DFT results

Q: What does TPSS give for tetragonal NbRu₂Ti [P4/mmm, #123] (remark: doubtful: it includes the strain energy of another functional's geometry)?
A: The formation enthalpy is -0.50 eV atom⁻¹.

Task: estimate the GGA-PBEsol result for cubic Ba₃CdF₈ [Pm-3m, #221].
Answer: formation enthalpy -3.44 eV atom⁻¹

Measurements on Ca2ZnN2 (I4/mmm) find a formation enthalpy of -378.9 kJ/mol (powder, high-temperature oxide melt drop solution calorimetry).
Q: What does GGA-PBEsol give for Ca2ZnN2 [I4/mmm]?
A: The formation enthalpy is -0.81 eV atom⁻¹.

Task: estimate the GGA-PBEsol result for tetragonal N₃TiVZr [I4mm, #107].
Answer: formation enthalpy -1.59 eV atom⁻¹

As measured, TiS2 (P-3m1) has a formation enthalpy of -400.8 kJ/mol (298.15 K).
Task: estimate the MACE-MPA-0 (machine-learned potential) result for TiS2 [I41/amd].
Answer: formation enthalpy -1.14 eV atom⁻¹

Q: What does r²SCAN give for Hf3MoN4 [P-6m2]?
A: The formation enthalpy is -1.38 eV atom⁻¹.

Task: estimate the LDA result for cubic GePtZr [F-43m, #216].
Answer: formation enthalpy -1.05 eV atom⁻¹

Task: estimate the MACE-MPA-0 (machine-learned potential) result for trigonal Al₂MoN₂V₃ [P3m1, #156].
Answer: formation enthalpy -0.62 eV atom⁻¹

Task: estimate the GGA-PBE result for rhombohedral magnesium germanium nitride [R3m, #160].
Answer: formation enthalpy -0.35 eV atom⁻¹

Q: What does GGA-PBEsol give for hexagonal AsNaSn [P6₃mc, #186]?
A: The formation enthalpy is -0.31 eV atom⁻¹.

Q: What does GGA-PBEsol give for rhombohedral AlC₂Zr [R-3m, #166]?
A: The formation enthalpy is -0.08 eV atom⁻¹.

Task: estimate the GGA-PBEsol result for xenotime YPO4 [I41/amd].
Answer: formation enthalpy -3.16 eV atom⁻¹

Q: What does r2SCAN+D3(BJ)-ATM give for AgCu2Sn [P-6m2]?
A: The formation enthalpy is 0.23 eV atom⁻¹.

Experiment gives La2O2S (P-3m1) a formation enthalpy of -1724 kJ/mol (powder, average of compiled experimental values).
Task: estimate the SevenNet-l3i5 (machine-learned potential) result for hexagonal lanthanum oxysulfide.
Answer: formation enthalpy -3.20 eV atom⁻¹

Task: estimate the PET-OMat-S+D3(BJ) (machine-learned potential) result for tetragonal Al₂AsInP₂ [I-4m2, #119].
Answer: formation enthalpy -0.39 eV atom⁻¹

Q: What does PET-OMAD-S (machine-learned potential) give for MgHgSeTe [R3m]?
A: The formation enthalpy is -0.60 eV atom⁻¹.